Computed values

crystal; space group; system; theory; remark; result; lab value
ordered In0.25Ga0.5Al0.25As; Cm; -1.5% uniaxial strain along [001]; DFT (LDA); -; conduction-band effective mass 0.04 m0; -
Hf3ZrCN3; Pmm2; -; DFT-PBEsol; -; V/N 11.7 A^3/atom; -
Sn2Ge5Pb; P3m1; -; DFT-PBEsol; -; formation energy 0.16 eV/atom; -
antifluorite K2Se; Fm-3m; -; DFT-PBE; -; "D_calc 2.270 g/cm3; average nearest-neighbor distance 3.342 Å; a-axis length 7.718 Å; average nearest-neighbor distance at the 8-coordinate Se site 3.342 Å"; density 2.29 g/cm³ (cubic, 298 K), a = 7.692 Å (antifluorite)
TaVSe5; I4mm; -; DFT-PBE; -; "average DOS within approximately ±0.2 eV of the Fermi level 0.571 states/eV per atom; spin polarization near the Fermi level 35.41 %; largest atomic spin magnetic moment 0.912 μB"; -
ordered Ga1.5Al0.5NP; Cm; -0.8% uniaxial strain along [010]; DFT (LDA); -; V/N 14.9 A^3/atom; -
gamma-NaFeO2; -; started as P41212; PET-OMat-S (machine-learned potential); not the ground state; V/N 14.6 A^3/atom; NaFeO2 (Pna21): volume 13.60 Å³/atom (diffraction)
CoTiNi2Ge4; Pm; -; PET-OMat-S (machine-learned potential); -; formation energy -0.24 eV/atom; -
GaAlSb2; P3m1; +1% uniaxial strain along [1-100]; PET-OMat-S+D3(BJ) (machine-learned potential); without LO-TO splitting; highest optical phonon frequency at Γ 317 cm⁻¹; -
LaYTa2O8; C2; -; DFT-PBEsol; -; conduction-band effective mass 1.33 m0; -
Zr2PtNi; Amm2; +1.5% biaxial strain in the (001) plane, other dimensions held; DFT-PBEsol; -; "average DOS within approximately ±0.2 eV of the Fermi level 0.656 states/eV per atom; average electron speed at the Fermi level 3.326 10⁵ m/s; E_strain 8.730 meV atom⁻¹; mean in-plane normal stress in the tension-positive convention 5.149 GPa"; -
PbTiO3; R3m; on the lattice of BaTiO3; MACE-MPA-0 (machine-learned potential); without LO-TO splitting; highest optical phonon frequency at Γ 561 cm⁻¹; unstrained PbTiO3 (tetragonal, P4mm): highest zone-centre phonon 794 cm⁻¹ (single crystal, A1(LO3) mode, Raman)
LiZn3; P63/mmc; -; PET-OMat-S (machine-learned potential); -; V/N 14.4 A^3/atom; -
AlB2P2Sb; P3m1; -; DFT-PBE; -; "direction-averaged hole mass m_h (harmonic mean) 0.283 m0; Hill-averaged shear modulus G_H 73.70 GPa; Young's modulus E in the Hill approximation 177.9 GPa; C11 199.2 GPa; C12 48.63 GPa"; -
ordered Na0.5Li0.5Cl; P4/mmm; -1.5% biaxial strain in the (001) plane; GW (G₀W₀@PBE); -; calculated energy band gap 8.31 eV; -
BaZrPb2S7; Imma; -; DFT-PBEsol; -; V/N 25.3 A^3/atom; -
Cu3TeS3Cl; R3m; -; r2SCAN0; -; calculated energy band gap 2.57 eV; -
MgTe3; P-421m; -3% biaxial strain in the (001) plane; mBJ; -; calculated energy band gap 0.82 eV; -
Cd4Te3Se; P-43m; +3% biaxial strain in the (111) plane, other dimensions held; PET-OMAD-S (machine-learned potential); -; "E_strain 16.92 meV atom⁻¹; mean in-plane normal stress in the tension-positive convention 2.581 GPa"; -
ordered In0.5GaAl0.5O3; R3; -; MACE-MPA-0 (machine-learned potential); -; "Hill-averaged shear modulus G_H 82.64 GPa; Young's modulus E in the Hill approximation 215.9 GPa; C11 332.0 GPa; C12 152.4 GPa; C13 108.4 GPa; C33 285.5 GPa"; -
TlIn3Sb4; P3m1; -; DFT-PBEsol; -; "D_calc 6.120 g/cm3; average nearest-neighbor distance 2.832 Å; a-axis length 4.621 Å; lattice parameter c 15.20 Å; average nearest-neighbor distance at the 4-coordinate Sb site 2.837 Å"; -
Mn4HgO8; C2/m; -; MACE-MPA-0 (machine-learned potential); "doubtful; without LO-TO splitting"; highest optical phonon frequency at Γ 518 cm⁻¹; -
MnAg; Pm-3m; on the lattice of CdAg; DFT-PBEsol; -; net magnetization 2.10 μB/atom; -
BN; -; freestanding sheet; DFT-PBE; -; mean in-plane stiffness (2D Young's modulus) 275.5 N/m; -